| Crystal | Symmetry | Theory | Remark | E_form [eV atom⁻¹] | experiment |
|---|---|---|---|---|---|
| Li4WO4 | I4/m | BLYP | doubtful: it includes the strain energy of another functional's geometry | -2.13 | - |
| CoVS2Se2 | P-6m2 | r2SCAN+rVV10 | doubtful: it includes the strain energy of another functional's geometry | -0.52 | - |
| TiTa | R-3m | DFT-r2SCAN | - | 0.14 | - |
| ScBP2 | P3m1 | DFT-PBEsol | - | -0.24 | - |
| ordered LaGa0.5Al0.5O3 | C2/m | MACE-MPA-0 (machine-learned potential) | - | -3.15 | - |
| ZnSiO3 | Pmn2_1 | SevenNet-l3i5 (machine-learned potential) | - | -2.08 | ZnSiO3 (phase not stated): formation enthalpy -1232 kJ/mol (298 K) |
| GaLuO3 | C2/m | DFT-PBEsol | - | -2.79 | - |
| InGa2Al3P6 | P31m | MACE-MPA-0 (machine-learned potential) | - | -0.48 | - |
| Ag3CuCo2Sn2 | Amm2 | DFT-r2SCAN | doubtful: it includes the strain energy of another functional's geometry | 0.26 | - |
| Hf5Al2C3 | R-3m | DFT-r2SCAN | - | -0.88 | - |
| α-cristobalite SiO2 | P4_12_12 | PBE+D3(BJ) | doubtful: it includes the strain energy of another functional's geometry | -2.60 | formation enthalpy -904.55 kJ/mol (low cristobalite (α), 298 K) |
| In3PAs2 | C222 | PET-MAD-S 1.6 (machine-learned potential) | - | -0.38 | - |
| SnZrGe2O8 | Pmm2 | DFT (LDA) | doubtful: it includes the strain energy of another functional's geometry | -2.21 | - |
| HfVSn2S8 | C2/m | DFT (LDA) | doubtful: it includes the strain energy of another functional's geometry | -0.84 | - |
| CoGa3 | P4_2/mnm | PET-OMat-S (machine-learned potential) | - | -0.26 | formation enthalpy -118 kJ/mol, or -0.305 eV per atom (give or take 0.023, by high-temperature direct synthesis calorimetry) |
| Li2ScVRh4 | R-3m | DFT-PBEsol | doubtful: it includes the strain energy of another functional's geometry | -0.45 | - |